Simulation summary

Al3Ni in No. 166 by DFT-r2SCAN -> average volume per atom 14 Å³/atom
ordered Sn0.5Si0.5O2 in No. 5, -1.5% equibiaxial strain in (100) by DFT-PBE -> average volume per atom 18 Å³/atom
fcc Au by DFT-PBEsol -> average volume per atom 17 Å³/atom [measured: volume 16.88 Å³/atom (293 K, diffraction)]
NbBiNaKO6 in No. 47 by SevenNet-l3i5 (machine-learned potential) -> average volume per atom 14 Å³/atom
ScNbO4 in P-4m2 by DFT-PBE -> average volume per atom 11 Å³/atom
HfAl2CaO6 in No. 44, under 3 GPa by PET-OMat-S (machine-learned potential) -> average volume per atom 10 Å³/atom
AlZr4Ge in No. 187 by PET-OMAD-S (machine-learned potential) -> average volume per atom 19 Å³/atom
PdNi4 in No. 71 by DFT-PBE -> average volume per atom 12 Å³/atom
α-quartz SiO2 by PBEsol+D3(BJ) -> average volume per atom 12 Å³/atom [measured: volume 12.55 Å³/atom (diffraction)]
ordered W0.25Mo0.75O3 in No. 6 by r²SCAN+rVV10 -> average volume per atom 12 Å³/atom
GaPb in No. 221 by SCAN -> average volume per atom 25 Å³/atom
In4Au in No. 139 by DFT-r2SCAN -> average volume per atom 24 Å³/atom
Sc3GaSi in Pm-3m by rev-vdW-DF2 -> average volume per atom 24 Å³/atom
ordered Sn0.2Ge0.7Si0.1 in No. 160 by MACE-MPA-0 (machine-learned potential) -> average volume per atom 25 Å³/atom
MoNbAs4 in No. 8, uniaxial strain ε = +2.4% along [010] by DFT-r2SCAN -> average volume per atom 18 Å³/atom
CdBe4SSe4 in Imm2 by PBEsol+U -> average volume per atom 18 Å³/atom
α-GaN, +2% equibiaxial strain in (0001) by PET-MAD-S 1.6 (machine-learned potential) -> average volume per atom 12 Å³/atom [measured: unstrained GaN (P63mc): volume 11.52 Å³/atom (diffraction)]
TiHfPb2O6 in No. 225, +2% equibiaxial strain in (001) by DFT (LDA) -> average volume per atom 13 Å³/atom
AlGa2As3 in No. 119 by DFT-PBEsol -> average volume per atom 23 Å³/atom
Al3N2P in Imm2 by DFT (LDA) -> average volume per atom 13 Å³/atom
Ag in Fm-3m by DFT-r2SCAN -> average volume per atom 17 Å³/atom [measured: volume 17.06 Å³/atom (diffraction)]
ZrGeSi2O8 in No. 82, +0.75% equibiaxial strain in (001) by DFT-PBEsol -> average volume per atom 9 Å³/atom
In2Ca in No. 194, +2.4% equibiaxial strain in (0001) by MACE-MPA-0 (machine-learned potential) -> average volume per atom 28 Å³/atom
MoNb5N6 in No. 187, +1.6% equibiaxial strain in (0001) by MACE-MPA-0 (machine-learned potential) -> average volume per atom 11 Å³/atom